DFT results

Task: estimate the PBEsol result for tetragonal Zn₅S₂Se₂Te (space group I4mm).
Answer: density of states N(E) averaged over approximately E_F ± 0.2 eV 0.135 states/eV per atom

Task: estimate the SevenNet-0 (machine-learned potential) result for hexagonal Pt₅Ba (space group P6/mmm) (biaxial ε_∥ = +1.5%, (0001) plane).
Answer: volume 20 Å3/atom

Q: What does PET-OMat-S (machine-learned potential) give for tetragonal W₅Ge₃ (space group I4/mcm)?
A: The volume is 15 Å3/atom.

Task: estimate the EAM (force field) result for PtNi2Cu4 (space group R3m).
Answer: modulus of rigidity (Hill average) 54.81 GPa, polycrystalline Young's modulus (Hill) 145.5 GPa, elastic constant C11 235.5 GPa, elastic constant C12 106.5 GPa, elastic constant C13 81.28 GPa and elastic constant C33 254.5 GPa

Q: What does PBEsol give for hexagonal Ga₂La (space group P6/mmm) (in the YGa₂ lattice) (remark: doubtful)?
A: The elastic Debye temperature θ_D is 363.4 K.

Q: What does PBE give for orthorhombic CoPdGeSi (space group Pmn2₁)?
A: The density of states N(E) averaged over approximately E_F ± 0.2 eV is 0.383 states/eV per atom.

Q: What does GLLB-SC give for trigonal Zn₅CdO₆ (space group P3m1)?
A: The theoretical bandgap is 1.4 eV.

Task: estimate the r2SCAN result for B2 RuAl (space group Pm-3m) (+1.5% biaxial strain in the (001) plane).
Answer: theoretical bandgap 0.0 eV
When unstrained RuAl (Pm-3m) is measured, the band gap is 0 eV (metallic, no gap).